Experiment gives Na2TeO3 (P21/c) a formation enthalpy of -1003 kJ/mol.
Q: What does r2SCAN give for trigonal Na₂TeO₃ (disodium tellurite) [P321]?
A: The formation energy is -1.56 eV per atom.

Task: estimate the HSE06 result for monoclinic GaS₂Sb [P2/c].
Answer: density of states within about 0.4 eV of the Fermi energy 0.104 states/eV per atom and Γ-point frequency of the computational cell's topmost phonon branch 356.0 1/cm

Q: What does PBEsol give for trigonal ordered Pb₂ZnS₁.₅Se₁.₅ [P3m1]?
A: The mean atomic volume is 29.4 A^3/atom.

Task: estimate the r2SCAN result for FeB-type HfSi [Pnma] (at 5 GPa).
Answer: calculated band gap 0.00 eV

Q: What does optPBE-vdW give for tetragonal Ca₂MgNSb [P4/mmm]?
A: The lowest Γ-point phonon frequency excluding acoustic modes (imaginary reported as negative) is 75.97 1/cm.

Q: What does MACE-MPA-0 (machine-learned potential) give for InGa4AlSb6 [P3m1]?
A: The G_VRH is 23.59 GPa, the VRH Young's modulus is 60.70 GPa, the C11 is 85.04 GPa, the C12 is 31.14 GPa, the C13 is 25.55 GPa and the C33 is 92.46 GPa.

Task: estimate the MACE-MPA-0 (machine-learned potential) result for tetragonal ordered Si₀.₅Ge₀.₅ [P4̄m2] (+2% [100] uniaxial strain).
Answer: mean atomic volume 21.9 A^3/atom

Task: estimate the r2SCAN+SOC result for tetragonal AgAlCaLa [P4mm].
Answer: mean atomic volume 26.5 A^3/atom

When MgGeN2 (Pna21) is measured, the band gap is 4.28 eV (film, optical transmittance).
Q: What does HSE06 give for rhombohedral MgGeN₂ (magnesium germanium nitride) [R3m]?
A: The calculated band gap is 1.47 eV.

Q: What does optB88-vdW give for tetragonal ordered W₀.₇₅Mo₀.₂₅Si₂ [P4/mmm]?
A: The density of states within about 0.4 eV of the Fermi energy is 0.115 states/eV per atom.

Experiment gives CdS (Fm-3m) a = 5.464 Å (powder). Experiment gives CdS (phase not stated) a density of 4.82 g/cm³ (single crystal, hexagonal, class 6mm).
Q: What does r2SCAN give for rock-salt cadmium sulphide [Fm3̄m]?
A: The cell length a is 5.460 angstrom, the ρ_calc is 5.896 g/cm^3, the average nearest-neighbor distance ⟨dNN⟩ is 2.730 angstrom, the shortest S nearest-neighbour distance is 2.730 angstrom and the maximum first-shell bond length around sulfur is 2.730 angstrom.

Q: What does r2SCAN give for monoclinic ordered Ta₀.₅Nb₀.₅WB [Pm]?
A: The cell length a is 4.906 angstrom, the lattice parameter b is 3.141 angstrom, the cell length c is 5.341 angstrom, the ρ_calc is 13.39 g/cm^3, the average nearest-neighbor distance ⟨dNN⟩ is 2.179 angstrom and the mean B–neighbor distance (6 nearest neighbors) is 2.209 angstrom.